AlB2-type MgB2 in P6/mmm, #191 by B3LYP => cell volume per atom 9.6 Å3/atom [experiment: volume = 9.68 Å³/atom (diffraction)]
Eu in Im-3m, #229 by vdW-DF2 => cell volume per atom 43.4 Å3/atom
orthorhombic Ag8SiS6 by PBE (remark: it relaxed far from the starting structure) => cell volume per atom 20.6 Å3/atom [experiment: volume = 19.59 Å³/atom (diffraction)]
rock-salt PdH by BEEF-vdW => cell volume per atom 9.0 Å3/atom [experiment: volume = 8.52 Å³/atom (diffraction)]